crystal; symmetry; case; method; remark; result; measured
C6H8B2O4; P-1; +2.4% (010) biaxial strain; rVV10; -; average volume per atom 9.0 Å³/atom; unstrained C6H8B2O4 (P-1): volume = 9.30 Å³/atom (293 K, diffraction)
Fe5Ga; P4/mmm; -; DFT-HSE06; doubtful: it includes the strain energy of another functional's geometry; formation energy per atom 0.05 eV/atom; -
K2SnSeTe; P21/m; +2.25% strain along [010], no Poisson relaxation; DFT-HSE06; -; calculated E_g 1.22 eV; -
MnCo2B4; Immm; -; DFT-HSE06; -; "DOS near E_F (about ±0.2 eV) 0.175 states/eV per atom; spin polarisation near the Fermi level 10.74 %; largest atomic spin magnetic moment 2.964 Bohr magnetons"; -
C18H16N2O4; P-1; -3% (100) biaxial strain; HSE06+D3; doubtful; electron band mass 1.98 m0; -
Mg3CdWO6; R3m; -; PET-OMat-S (machine-learned potential); -; incompressibility 111 GPa; -
WFe3Ni4; I4/mmm; at a pressure of 4 GPa; DFT-PBEsol; -; average volume per atom 10.9 Å³/atom; -
Ru2Cu3PtAl6; P4/mmm; -; HISS; -; calculated E_g 0.00 eV; -
H-type lanthanum disilicate; -; -; AM05; -; calculated E_g 4.77 eV; -
Ta2MoCo8Ni; P3m1; -; EAM (force field); -; average volume per atom 12.6 Å³/atom; -
Ca3Ta2O3Se4; P63; -; DFT-HSE06; -; formation energy per atom -2.09 eV/atom; -
Nb2S5; Pnma; -; DFT-r2SCAN; -; calculated E_g 0.95 eV; -
FePt2Ni8; C2/m; -; EAM (force field); -; average volume per atom 11.3 Å³/atom; -
PbCuPt2O6; Cmmm; lattice parameters set to PbPdPt2O6 values; PBEsol+DMFT; -; "largest long-lived d-shell local moment in the paramagnetic state 0.848 Bohr magnetons; largest instantaneous d-shell moment m_inst 0.958 Bohr magnetons"; -
CoPtNi2Si4; I4mm; +1.2% (001) biaxial strain; mTASK; -; DOS near E_F (about ±0.2 eV) 0.250 states/eV per atom; -
S2As2O9; P21/c; at a pressure of 0.5 GPa; MACE-MPA-0+D3(BJ) (machine-learned potential); without LO-TO splitting; ω_max(Γ) 1225 cm⁻¹; -
ZnPtF6; P-31c; -; DFT-r2SCAN; -; calculated E_g 2.68 eV; -
Ag2AuCu5; Amm2; -; DFT-r2SCAN; -; calculated E_g 0.00 eV; -
NiRu3Co2; Amm2; +1.5% (100) biaxial strain; DFT-r2SCAN; -; "longest Ru–X distance (X = first-shell neighbor) 2.727 Å; lattice strain perpendicular to the (100) planes -1.040 %"; -
Zr2ScFe2Cu; I4mm; +1.2% (110) biaxial strain; DFT-r2SCAN; -; lattice strain perpendicular to the (110) planes -0.783 %; -
C14H18Ag2Cl4N2; C2/m; -1.5% (001) biaxial strain; HISS; doubtful; harmonic mean of the directional hole effective masses 2.555 m0; -
Ru2BiO6; P-31m; +3% (0001) biaxial strain; LAK; -; "R(589 nm) 19.06 %; refractive index n (λ = 589 nm) 2.179; absorption index k at 589 nm 0.814; refractive index n (λ = 193 nm) 2.012; absorption index k at 193 nm 1.734"; -
Ti3SnO; Pm-3m; -; SevenNet-0 (machine-learned potential); -; average volume per atom 14.8 Å³/atom; -
C7H6FN3O4S2; P1; -1.2% (001) biaxial strain; HSE06+D3; -; longest N–X distance (X = first-shell neighbor) 1.296 Å; -